DFT results

- Y4GeS3 [R-3m]: r2SCAN meta-GGA relative excess of the density of states just below the Fermi level over that just above -22 %, smaller of the densities of states just below and just above the Fermi level 0.24 per eV per atom
- SrGe6N8 [Imm2]: r2SCAN meta-GGA volume per atom 14 Å³ per atom
- tetragonal BaO2 [I4/mmm]: DD-r²SCANH with spin-orbit coupling calculated band-gap energy 5.3 eV
- rocksalt LiF: r2SCAN meta-GGA formation energy from the elements -3.2 eV/atom; vs observed: formation enthalpy = -616.9 kJ/mol (298 K, NIST-JANAF thermochemical tables)
- In2GeSe [I-42d], (001) slab: r²SCAN+rVV10 surface energy γ 0.8 J m⁻²
- zincblende CdS: r2SCAN meta-GGA formation energy from the elements -0.8 eV/atom; vs observed: formation enthalpy = -148 kJ/mol (give or take 0.022, at 298 K, by oxide melt solution calorimetry)
- S [P3221], (10-10) slab: r²SCAN+rVV10 surface energy γ 0.2 J m⁻²
- elpasolite Rb2NaYF6 [Fm-3m]: r2SCAN meta-GGA crystallographic density Dx 3.83 g/cm3, energy relative to competing phases 3 meV/atom, cohesive energy (E_coh) 4.78 eV/atom
- Fe3Co4Al [P4/mmm]: r²SCAN+DMFT at 600 K with a fixed double counting, paramagnetic energy gap from paramagnetic DMFT 0.0 eV, instantaneous local moment (DFT+DMFT) 2.726 μB, long-time μ_loc (DMFT) 2.48 μB
- VWC [P3m1], double counting: fixed, bands: r2scan, kelvin: 600: r²SCAN+DMFT at 600 K with a fixed double counting, paramagnetic energy gap from paramagnetic DMFT 0.0 eV, mass enhancement m*/m from DFT+DMFT 1.10, long-time μ_loc (DMFT) 0.10 μB, instantaneous local moment (DFT+DMFT) 1.744 μB
- Pd [Fm-3m]: r2SCAN meta-GGA bulk modulus B0 184 GPa; vs observed: bulk modulus = 180 GPa (fcc)
- MnGa2Al6 [P-62m]: r2SCAN meta-GGA calculated band-gap energy 0.0 eV
- Cs2Te2 [Pbam]: HSE06 hybrid DFT calculated band-gap energy 1.8 eV
- alpha-quartz GeO2: r2SCAN meta-GGA volume per atom 14 Å³ per atom; vs observed: volume = 13.53 Å³/atom (diffraction)
- Na2Ni7O14 [P-1]: r²SCAN+U volume per atom 12 Å³ per atom
- ZnBeSn2N4 [I-4]: r2SCAN meta-GGA bulk modulus B0 160 GPa
- C14 TiZn2, (10-10) slab: DFT (PBEsol) surface energy γ 1.8 J m⁻²
- MnP4O11 [P-1]: derived from the RPA on the spins' coupling (on r²SCAN+U's orbitals) (remark: too small to rank the orders) RPA stabilization energy of the lowest antiferro- or ferrimagnetic order over FM 0.0 meV per magnetic atom
- Ca2BeN2 [I4/mmm]: r2SCAN meta-GGA bulk modulus B0 93 GPa
- Ca2NCl [R-3m]: r²SCAN+rVV10 modulus of rigidity (G) 46 GPa, Young's modulus 112 GPa
- NiO [Fm-3m]: r²SCAN+U+rVV10 modulus of rigidity (G) 110 GPa, Young's modulus 283 GPa; vs observed: shear modulus = 90.8 GPa (at 298 K, from the elastic constants), Young's modulus = 231.9 GPa (single crystal, 298 K)
- In2S3 [Cc], (110) slab: r2SCAN meta-GGA (remark: perhaps lowered by a distortion) surface energy γ 0.4 J m⁻²
- CuAl2-type FeSn2, (101) slab: r2SCAN meta-GGA surface energy γ 0.8 J m⁻²
- ZnMo2O4 [Fd-3m]: r²SCAN+U bulk modulus B0 170 GPa